Calculated properties

rhombohedral ordered Sc$_{0.5}$In$_{0.5}$N [R-3m] was studied in PET-OMAD-S (machine-learned potential), where its E$_{form}$ equals -0.94 eV/atom.
trigonal ordered Cd$_{0.5}$Zn$_{0.5}$S [P3m1] was studied in AM05 (remark: without LO-TO splitting), where its ω$_{max}$(Γ) equals 321 cm-1.
Within PBE+U, Na2V2O3F2 [C2/m] is found to have a volume of 16.2 A^3/atom.
Ta2NbN3 [P-62m] was studied in PBEsol, where its volume equals 11.2 A^3/atom.
β-molybdenum digermanide ((001) plane strained biaxially by -1%) was studied in PET-OMat-S (machine-learned potential), where its volume equals 15.1 A^3/atom. Experimentally, unstrained MoGe2 (Pnma) has a volume of 15.65 Å³/atom (diffraction).
Within MS2, monoclinic Ti$_{5}$Nb$_{2}$N$_{7}$ [C2/m] (ordered, space group C2/m, 48% unlike pairs) is found to have a density of states N(E) averaged over approximately E$_{F}$ ± 0.4 eV of 0.424 states/eV per atom.
SiGe [P3m1] was studied in GFN1-xTB (tight binding), where its calculated band-gap energy equals 0.31 eV. In the lab, Si0.5Ge0.5 (alloy, amorphous) shows an optical gap of 1.45 eV (film, hydrogenated a-Si,Ge:H, about 50 at.% Ge, glow discharge, Tauc plot).
Within SevenNet-l3i5 (machine-learned potential), orthorhombic Li$_{4}$MoFe$_{3}$P$_{4}$ [Amm2] ((100) plane strained biaxially by -3%) is found to have a volume of 13.6 A^3/atom.
tetragonal ordered PbZr$_{0.5}$Ti$_{0.5}$O$_{3}$ [P4mm] (uniaxial strain ε = -2% along [110]) was studied in PBEsol, where its volume equals 13.4 A^3/atom.
β-AgMgSb was studied in PET-OMat-S (machine-learned potential), where its Voigt–Reuss–Hill shear modulus equals 15.81 GPa, its aggregate Young's modulus Y (VRH) equals 43.42 GPa, its elastic stiffness c11 equals 73.79 GPa, its elastic stiffness c12 equals 47.80 GPa, its elastic stiffness c13 equals 44.36 GPa and its elastic stiffness c33 equals 94.04 GPa. In experiments on AgMgSb (I-4c2), the Young's modulus is 55 GPa (polycrystal, nanostructure, indentation).
Within PBEsol, trigonal K$_{2}$NaCl$_{3}$ [P-3m1] is found to have a static dielectric constant ε$_{0}$ of 5.7.
orthorhombic TiTaCoAl$_{3}$ [Amm2] ((010) plane strained biaxially by +0.75%) was studied in PBEsol, where its density of states N(E) averaged over approximately E$_{F}$ ± 0.2 eV equals 0.455 states/eV per atom, its strain energy equals 0.898 meV atom⁻¹ and its average in-plane stress (σ$_{xx}$ + σ$_{yy}$)/2 (tensile > 0) equals 1.505 GPa.
Within LDA, orthorhombic Rb$_{2}$PdTe$_{2}$ [Immm] ((001) in-plane biaxial strain of +3%, no out-of-plane cell relaxation) is found to have an average nearest-neighbor distance ⟨d$_{NN}$⟩ of 3.023 Å, a minimum first-shell coordination distance d$_{min}$ of Pd of 2.640 Å and a longest Pd–X distance (X = first-shell neighbor) of 2.640 Å.
Within r2SCAN+D3(BJ), orthorhombic ordered WS$_{1.5}$Se$_{0.5}$ [Pmn2$_{1}$] is found to have a relative energy vs. Pmm2 ordering of -2.159 meV atom⁻¹.
InGaNAs [Pm] was studied in MACE-MPA-0 (machine-learned potential), where its E$_{form}$ equals -0.05 eV/atom.
Within PBEsol, cubic MgLiBi [F-43m] is found to have a density of states N(E) averaged over approximately E$_{F}$ ± 0.2 eV of 0.247 states/eV per atom, a Voigt–Reuss–Hill shear modulus of 16.75 GPa, an aggregate Young's modulus Y (VRH) of 43.60 GPa, an elastic stiffness c11 of 49.51 GPa, an elastic stiffness c12 of 30.29 GPa and an elastic stiffness c44 of 24.28 GPa.
hexagonal InVTe$_{4}$ [P-6m2] was studied in PBE+D3(BJ) (remark: doubtful), where its density of states N(E) averaged over approximately E$_{F}$ ± 0.2 eV equals 0.845 states/eV per atom.
hexagonal TlNa$_{2}$ [P6/mmm] was studied in PET-OMAD-S (machine-learned potential), where its volume equals 27.3 A^3/atom. Experimentally, TlNa2 (C2221) has a volume of 30.14 Å³/atom (diffraction).
Within PBEsol, rhombohedral ordered Cd$_{0.5}$Zn$_{0.5}$Te [R-3m] is found to have a density of states N(E) averaged over approximately E$_{F}$ ± 0.2 eV of 0.485 states/eV per atom and an average Fermi velocity of 5.342 10⁵ m/s.
orthorhombic lithium tetrafluoroborate [Cmcm] was studied in r2SCAN, where its E$_{form}$ equals -3.17 eV/atom. When LiBF4 (P3121) is measured, the formation enthalpy is -1838.4 kJ/mol (298 K).
rhombohedral LaYAl$_{2}$O$_{6}$ [R32] (uniaxial strain ε = -2% along [0001]) was studied in r2SCAN, where its volume equals 10.4 A^3/atom.
Within LDA, orthorhombic ordered GeSe$_{0.5}$S$_{0.5}$ [Pmc2$_{1}$] is found to have an E$_{form}$ of -0.26 eV/atom.
Within HSE06@PBE, orthorhombic lead sulfate [Pmn2$_{1}$] is found to have a calculated lowest direct bandgap of 5.485 eV.
Within HSE06@PBE, monoclinic LuYTa$_{2}$O$_{8}$ [C2] is found to have a calculated band-gap energy of 6.00 eV.
Within PET-OMat-S+D3(BJ) (machine-learned potential), trigonal Al$_{3}$NPAs [P3m1] (uniaxial strain ε = +2.4% along [0001]) is found to have a strain energy of 5.461 meV atom⁻¹ and a uniaxial stress σ (positive in tension) of 4.165 GPa.
orthorhombic Ti$_{2}$MoVSi$_{4}$ [Pmm2] was studied in PBE, where its volume equals 14.5 A^3/atom.
cubic NiCu$_{2}$ [Fm-3m] was studied in r2SCAN (remark: without LO-TO splitting), where its ω$_{max}$(Γ) equals 265 cm-1.
monoclinic SnPtS$_{4}$ [C2/m] was studied in MACE-MPA-0+D3(BJ) (machine-learned potential), where its volume equals 20.6 A^3/atom.
Within LDA, rhombohedral ordered LiTa$_{0.5}$Nb$_{0.5}$O$_{3}$ [R-3] (uniaxial strain ε = +0.8% along [0001]) is found to have a volume of 10.3 A^3/atom.
Within PBE, Nb2VRe3Ge3 [Ima2] is found to have a volume of 15.6 A^3/atom.
orthorhombic CoMnAs$_{2}$ [Pmn2$_{1}$] was studied in PBE, where its volume equals 13.8 A^3/atom.
Within PBE, a sheet of TaSnS4 (on the lattice of TaSnSe4) is found to have a lowest optical phonon frequency at Γ (imaginary shown as negative) of -98.97 cm-1.